{"formula": "BaSrTi2O6", "sg": "Cm", "xc": "DFT (LDA)", "mean atomic volume [Å³/atom]": 12}
{"formula": "ordered Ga0.5Al0.5Sb", "sg": "Cm, No. 8", "case": "(010) facet, film thickness 8.8 Å", "xc": "DFT-PBE", "CBM depth below vacuum [eV]": 4.0}
{"formula": "Co2Cu", "sg": "I4/mmm, No. 139", "case": "(100) facet, film thickness 6.4 Å", "xc": "DFT-r2SCAN", "density of states within about 0.2 eV of the Fermi energy [states/eV per atom]": 0.730, "spin polarization P close to the Fermi level [%]": -61.08, "largest local spin magnetic moment μ_spin [Bohr magnetons]": 2.072}
{"formula": "Ta2B", "sg": "I4/mcm, No. 140", "xc": "DFT-r2SCAN", "density of states within about 0.4 eV of the Fermi energy [states/eV per atom]": 0.413}
{"formula": "VNiSi", "sg": "F-43m", "case": "(110) surface, 7.8 Å film", "xc": "DFT-PBE", "electron work function [eV]": 4.8}
{"formula": "Sr4HfTiNb2O12", "sg": "I4/mmm", "xc": "WC", "ΔHf [eV atom⁻¹]": -3.3}
{"formula": "half-Heusler YNiSb", "case": "Ne_i^{0} defect, 24-atom cell, chemical potentials of the pure elements", "xc": "DFT-PBEsol", "E_f [eV]": 2.1}
{"formula": "TiVMnCo", "sg": "P4mm, No. 99", "xc": "MACE-MPA-0 (machine-learned potential)", "mean atomic volume [Å³/atom]": 13}
{"formula": "GaAl3B2As6", "sg": "Cm, No. 8", "case": "Va_As^{0} defect (site 2 of 6), 36 atoms/cell", "xc": "PBE+D4", "remark": "doubtful", "total magnetic moment per cell [Bohr magnetons]": 0.254, "largest local spin magnetic moment μ_spin [Bohr magnetons]": 0.064}
{"formula": "Ge5Si", "sg": "P21, No. 4", "case": "Ge_Si^{0} defect, Ge-rich environment, 24 atoms per supercell", "xc": "DFT-PBEsol", "E_f [eV]": 0.1}
{"formula": "HfSiO4", "sg": "F-43m, No. 216", "case": "(110) facet, film thickness 5.8 Å", "xc": "PBE0@PBE", "ionization energy [eV]": 7.1}
{"formula": "CdH2O2", "sg": "P-3m1, No. 164", "case": "isolated sheet, 4-layer", "xc": "DFT-r2SCAN", "ionization energy [eV]": 4.5}
{"formula": "Li6TeO6", "sg": "R-3, No. 148", "case": "(10-11) facet, film thickness 15.0 Å", "xc": "GLLB-SC", "calculated direct band gap [eV]": 5.233}
{"formula": "BiSbSeTe2", "sg": "C2/m", "case": "sheet, 2 layers", "xc": "PBE+D3(BJ)", "mean NN distance [Å]": 3.000, "vertical distance between the top and bottom atoms [Å]": 17.11, "average layer spacing d_avg [Å]": 9.912}
{"formula": "Te-I", "case": "(10-11) facet, film thickness 19.2 Å", "xc": "DFT-PBE", "electron work function [eV]": 4.6, "measured": "Te (P3121): work function 4.95 eV"}
{"formula": "Ti2C", "sg": "Fd-3m, No. 227", "case": "C_i^{0} defect, C-rich environment, 24 atoms per supercell", "xc": "PET-MAD-S 1.6 (machine-learned potential)", "E_f [eV]": -2.3}
{"formula": "InAlPAs", "sg": "Pmm2, No. 25", "xc": "PET-OMAD-S+D3(BJ) (machine-learned potential)", "mean atomic volume [Å³/atom]": 23}
{"formula": "GeBiAsSe4", "case": "isolated sheet", "xc": "DFT-HSE06", "remark": "doubtful", "CBM depth below vacuum [eV]": 4.7}
{"formula": "W3Mo2N5", "sg": "P-6m2", "case": "neutral W vacancy (site 2 of 2), 40-atom cell", "xc": "DFT-PBEsol", "avg. 1NN radial relaxation around the defect (+ outward, − inward) [Å]": 0.027, "largest displacement magnitude among host-lattice atoms [Å]": 0.150}
{"formula": "ZrTiC2", "sg": "Pmmn", "case": "(010) surface, 7.2 Å film", "xc": "DFT-PBEsol", "density of states within about 0.2 eV of the Fermi energy [states/eV per atom]": 0.326}
{"formula": "ordered Ga0.8Al0.2P", "sg": "R3m, No. 160", "case": "(11-20) facet, film thickness 3.8 Å", "xc": "DFT-PBEsol", "surface energy γ [J m⁻²]": 0.7}
{"formula": "ordered Hf0.5Zr0.5N", "sg": "P4/mmm, No. 123", "case": "(110) facet, film thickness 4.6 Å", "xc": "DFT-PBEsol", "electron work function [eV]": 2.8}
{"formula": "YInSc4N6", "sg": "Cmmm, No. 65", "xc": "PET-MAD-S 1.6 (machine-learned potential)", "Voigt–Reuss–Hill shear modulus [GPa]": 136.5, "E_VRH [GPa]": 327.3, "highest Gamma-point phonon wavenumber of the calculated cell [1/cm]": 587.3, "excess enthalpy over a mechanical mixture of I4/mmm YSc2N3 and I4/mmm InSc2N3 [meV atom⁻¹]": -0.746, "Poisson's ratio from the Hill-averaged bulk and shear moduli": 0.199, "speed of sound (longitudinal, polycrystalline) [km s⁻¹]": 8.260}
{"formula": "Ge4SSeTe2", "sg": "Pm", "xc": "DFT (LDA)", "remark": "doubtful: it includes the strain energy of another functional's geometry", "ΔHf [eV atom⁻¹]": -0.1}
{"formula": "Mg2SnGeO6", "sg": "R3", "case": "Bi substituting for Sn, 1 in 4", "xc": "DFT-PBE", "calculated maximum gap around the Fermi energy [eV]": 1.396, "calculated gap between the highest occupied and lowest unoccupied levels [eV]": 0.075}
{"formula": "Zr3TiN4", "sg": "P4/mmm", "xc": "DFT (LDA)", "density of states within about 0.4 eV of the Fermi energy [states/eV per atom]": 0.379}
{"formula": "TiPdSi2", "sg": "P21/m", "case": "(010) surface, 5.3 Å film", "xc": "PET-MAD-S 1.6 (machine-learned potential)", "surface energy γ [J m⁻²]": 1.3}
{"formula": "beta-H2NiO2", "case": "isolated sheet, 2-layer", "xc": "LDA+U", "CBM depth below vacuum [eV]": 1.4}
{"formula": "PdSeS", "sg": "P21/c", "case": "(010) surface, 11.5 Å film", "xc": "DFT-PBE", "electron work function [eV]": 4.7}
{"formula": "thortveitite-type In2Ge2O7", "case": "(110) facet, film thickness 10.5 Å", "xc": "DFT (LDA)", "ionization energy [eV]": 7.7}
{"formula": "ordered Sn0.5Si0.5O2", "sg": "Pc, No. 7", "case": "(010) facet, film thickness 5.3 Å", "xc": "HSE06@PBE", "CBM depth below vacuum [eV]": 5.1}
{"formula": "ordered Ge0.5Si0.5O2", "sg": "Cmmm, No. 65", "case": "(010) facet, film thickness 12.4 Å", "xc": "DFT-HSE06", "CBM depth below vacuum [eV]": 5.2}